MnRhNiSn in F-43m, +2% biaxial strain in the (111) plane
functional: revPBE
net spin moment: 1.10 μB per atom
measured: unstrained MnRhNiSn (L2_1 Heusler, Fm-3m): saturation moment per atom = 1.01 μB

Ca2ZrTiO4S2 in I4mm
functional: DFT (LDA)
crystal density: 3.668 g/cc
average nearest-neighbour interatomic distance: 2.100 Å
a: 5.353 Å
cell parameter along the c axis: 10.98 Å
⟨d_NN⟩ (Ca site, 4-fold coordination): 2.357 Å

Cu₂GaO₄Sc in P3̄m1, +3% biaxial strain in the (0001) plane
functional: GW (G₀W₀@PBE)
calculated smallest valence-to-conduction band gap at the same k-point: 2.225 eV

K2TaNbO6 in P4/mmm
functional: HSE06@PBE
calculated electronic band gap: 3.42 eV
measured: KTa0.5Nb0.5O3 (alloy): band gap = 3.6 eV

Cd₂HgS₂Se in P3m1
functional: SevenNet-l3i5 (machine-learned potential)
arithmetic mean of the Voigt and Reuss shear moduli: 14.84 GPa
E_Hill: 40.49 GPa
single-crystal elastic constant C11: 73.56 GPa
single-crystal elastic constant C12: 39.71 GPa
single-crystal elastic constant C13: 35.71 GPa
single-crystal elastic constant C33: 78.72 GPa

wurtzite Si₀.₅Ge₀.₅
functional: DFT-HSE06
calculated electronic band gap: 1.03 eV
measured: Si0.5Ge0.5 (alloy, amorphous): optical gap = 1.43 eV (film, hydrogenated a-Si,Ge:H, about 50 at.% Ge, magnetron sputtered, Tauc plot)

S₈TaW₃ in P6̄m2
functional: DFT (LDA)
density of states N(E) averaged over approximately E_F ± 0.4 eV: 0.174 states/eV per atom

Ge₂HfO₆Si in P4/mmm, on the lattice of Ge2HfTiO6
functional: DFT-PBE
average nearest-neighbour interatomic distance: 2.041 Å
⟨d_NN⟩ (Si site, 6-fold coordination): 1.910 Å

Sr2BiNbO6 in P4/mmm
functional: DFT-PBE
density of states N(E) averaged over approximately E_F ± 0.2 eV: 0.139 states/eV per atom

Li₈O₆V in R3̄
functional: SCAN
net spin moment: 0.07 μB per atom

magnesite (CMgO₃) in R3̄c, +3% biaxial strain in the (0001) plane
functional: DFT-PBE
a: 4.826 Å
cell parameter along the c axis: 14.86 Å
crystal density: 2.803 g/cc
average nearest-neighbour interatomic distance: 1.476 Å
shortest C nearest-neighbour distance: 1.303 Å
maximum first-shell bond length around carbon: 1.303 Å
measured: unstrained CMgO3 (magnesite, R-3c): a = 4.635, c = 15.034 Å (298 K, X-ray powder diffraction), density = 3 g/cm³ (specific gravity)

ThRu2 in Fd-3m
functional: MACE-MPA-0 (machine-learned potential)
E_form: -0.32 eV atom⁻¹
measured: formation enthalpy = -86.5 kJ/mol (give or take 0.017, by direct synthesis calorimetry)

ordered W₀.₅Mo₀.₅Se₁.₇₅Te₀.₂₅ in P3m1, -4.5% biaxial strain in the (0001) plane
functional: HSE06@PBE
calculated smallest valence-to-conduction band gap at the same k-point: 1.393 eV

CsH₄LiO₅S in Cm, +1.5% biaxial strain in the (001) plane
functional: DFT-PBE
lowest zone-centre optic mode frequency (negative when imaginary): 40.23 cm-1
⟨ε_∞⟩: 2.404
n_∞ (orientational average): 1.550

B₂FePd in Imma
functional: PET-OMat-S (machine-learned potential)
E_form: -0.09 eV atom⁻¹

zinc-blende GaP in F-43m, +1.6% biaxial strain in the (001) plane
functional: DFT-PBE
cell volume per atom: 21.2 Å^3/atom
measured: unstrained GaP (F-43m): volume = 20.24 Å³/atom (diffraction)

SiO2 in P6222, -0.8% biaxial strain in the (11-20) plane
functional: Tersoff (force field)
cell volume per atom: 14.2 Å^3/atom
measured: unstrained SiO2 (P6222): volume = 13.23 Å³/atom (diffraction)

Sc3In2N5 in I4/mmm
functional: DFT (LDA)
direction-averaged hole mass m_h (harmonic mean): 0.541 m₀

InNaO₈Re₂ in I4̄
functional: DFT-PBEsol
bulk elastic modulus: 22 GPa

H₆LiSrTi in F4̄3m
functional: DFT-PBEsol
maximum site-projected spin moment: 0.642 μ_B

Ge₄PbSi₃ in P3m1, -4.5% biaxial strain in the (0001) plane
functional: DFT-PBEsol
perpendicular strain ε_⊥ along the (0001) normal: 3.460 %

NiO in Fm3̄m
functional: DFT-PBE
remark: not the ground state
density of states N(E) averaged over approximately E_F ± 0.2 eV: 0.551 states/eV per atom

ClMg₂P in R3m, -2.4% biaxial strain in the (0001) plane
functional: DFT-PBE
lowest zone-centre optic mode frequency (negative when imaginary): 60.06 cm-1

BiIn in P4/nmm, -1.2% uniaxial strain along [001]
functional: PET-OMat-S (machine-learned potential)
cell volume per atom: 31.3 Å^3/atom
measured: unstrained BiIn (P4/nmm): volume = 29.88 Å³/atom (diffraction)